First-principles data

tetragonal strontium magnesium molybdenum oxide (Sr₂MgMoO₆) (I4/m, tetragonal) | GW (G₀W₀@r2SCAN) | calculated band gap: 4.05 eV [lab value: band gap 2.7 eV (powder, diffuse reflectance)]
orthorhombic CsN₂O₈V (P2₁2₁2₁, orthorhombic) | r2SCAN shifted to the HSE06 gap | refractive index at 589 nm (along a): 1.73 | refractive index at 589 nm (along b): 1.79 | refractive index at 589 nm (along c): 1.79